{"compound": "RbMgAuTe2", "space_group": "Cmme", "method": "SOGGA", "calculated E_g^dir [eV]": 1.884}
{"compound": "KLaGeF6", "space_group": "P3", "method": "HSE", "calculated E_g^dir [eV]": 6.782, "hole effective mass m_h* harmonically averaged over directions [m₀]": 2.924, "VRH shear modulus G [GPa]": 21.17, "Young's modulus (Voigt–Reuss–Hill average) [GPa]": 53.40, "single-crystal elastic constant C11 [GPa]": 62.26, "single-crystal elastic constant C12 [GPa]": 21.17}
{"compound": "Li4AgCl5", "space_group": "R3m", "system": "+1% uniaxial strain along [1-100]", "method": "DFT-LDA", "calculated E_g^dir [eV]": 2.506}
{"compound": "AgCd2AlSe4", "space_group": "I-4", "system": "at 2 GPa", "method": "MS1", "calculated E_g^dir [eV]": 1.177}
{"compound": "BaSr3Sn4O12", "space_group": "P4/mmm", "method": "HSE12s", "calculated E_g^dir [eV]": 4.100}
{"compound": "10H-ZnS", "space_group": "P63mc", "system": "-2.4% biaxial strain in the (0001) plane, other dimensions held", "method": "TASK", "calculated E_g^dir [eV]": 4.021, "experimental value": "unstrained ZnS (F-43m): band gap = 3.7 eV (295 K, optical transmission)"}
{"compound": "In4AlAs5", "space_group": "I-4m2", "system": "on the lattice of In4AlP5", "method": "r²SCAN", "calculated E_g^dir [eV]": 1.088}
{"compound": "SnTiF6", "space_group": "Fm-3m", "method": "DSH", "calculated E_g^dir [eV]": 6.382}
{"compound": "HgAt2", "space_group": "P42/nmc", "method": "r²SCAN+D3(BJ)", "calculated E_g^dir [eV]": 0.677}
{"compound": "4H-SnS2", "space_group": "P63mc", "system": "+2% biaxial strain in the (0001) plane, other dimensions held", "method": "HSE06+D3(BJ)", "calculated E_g^dir [eV]": 2.408, "experimental value": "unstrained SnS2 (CdI2 type (C6), P-3m1): smallest direct gap = 2.88 eV (direct transition, optical absorption)"}
{"compound": "PbSnSSe", "space_group": "C2/m", "method": "vdW-DF2", "calculated E_g^dir [eV]": 0.400}
{"compound": "InGa2AlAs4", "space_group": "P3m1", "method": "HSE", "calculated E_g^dir [eV]": 1.037}
{"compound": "Ba2MgSe2Cl2", "space_group": "I4/mmm", "system": "on the lattice of Ba2MgS2Cl2", "method": "HSE", "calculated E_g^dir [eV]": 3.297}
{"compound": "In2PAs", "space_group": "Pmn21", "method": "HSE", "calculated E_g^dir [eV]": 0.830}
{"compound": "Hg2MgZn3S6", "space_group": "Cm", "system": "+2.25% shear strain between [001] and [010]", "method": "HSE", "calculated E_g^dir [eV]": 1.830, "elastic strain energy [meV/atom]": 0.816, "shear stress τ [GPa]": 0.520}
{"compound": "Ag2In2SeS3", "space_group": "C2", "system": "+0.5% biaxial strain in the (001) plane", "method": "GW (G0W0@PBE)", "calculated E_g^dir [eV]": 0.998}
{"compound": "HgZnSe2", "space_group": "P3m1", "system": "on the lattice of HgZnS2", "method": "LC-ωPBE", "calculated E_g^dir [eV]": 5.571}
{"compound": "Na2CdSTe", "space_group": "P3m1", "method": "WC", "calculated E_g^dir [eV]": 1.239}
{"compound": "LiAgCl2", "space_group": "P-4m2", "method": "r²SCAN", "calculated E_g^dir [eV]": 3.008}
{"compound": "InAl3P3As", "space_group": "Pmm2", "method": "HSE", "calculated E_g^dir [eV]": 2.229}
{"compound": "rock-salt CaO", "space_group": "Fm-3m", "system": "+4.5% shear strain between [110] and [001]", "method": "HSE", "calculated E_g^dir [eV]": 5.592, "experimental value": "unstrained CaO (NaCl structure, Fm-3m): smallest direct gap = 6.88 eV (2 K, at X)"}
{"compound": "Li2MgGeS2Se2", "space_group": "C2", "method": "HSE", "calculated E_g^dir [eV]": 3.241}
{"compound": "SrAgSeCl", "space_group": "P4/nmm", "system": "on the lattice of SrAgTeCl", "method": "MGGAC", "calculated E_g^dir [eV]": 1.730}
{"compound": "CdSe", "space_group": "R3m", "method": "HSE", "calculated E_g^dir [eV]": 1.539, "experimental value": "CdSe (P63mc): band gap = 1.74 eV (300 K)"}
{"compound": "Li2AgPS4", "space_group": "I-42m", "method": "DD-RSH-CAM", "calculated E_g^dir [eV]": 4.463}
{"compound": "InAl5Sb6", "space_group": "P3m1", "method": "HSE", "calculated E_g^dir [eV]": 1.197}
{"compound": "wurtzite AlSb", "space_group": "P63mc", "method": "HSE", "calculated E_g^dir [eV]": 1.613, "experimental value": "AlSb (phase not stated): smallest direct gap = 2.2 eV (77 K)"}
{"compound": "LiHfPtIn", "space_group": "F-43m", "method": "B1WC", "calculated E_g^dir [eV]": 2.556}
{"compound": "KAlO2", "space_group": "P41212", "method": "Hartree-Fock", "calculated E_g^dir [eV]": 13.79}
{"compound": "AgC4N3", "space_group": "Ima2", "method": "HSE06+D3", "calculated E_g^dir [eV]": 4.906}
{"compound": "Ga2AlAs3", "space_group": "P3m1", "system": "+2.4% biaxial strain in the (0001) plane", "method": "WC", "calculated E_g^dir [eV]": 0.340}
{"compound": "Zn5S3SeTe", "space_group": "R3m", "method": "HSE", "calculated E_g^dir [eV]": 1.185}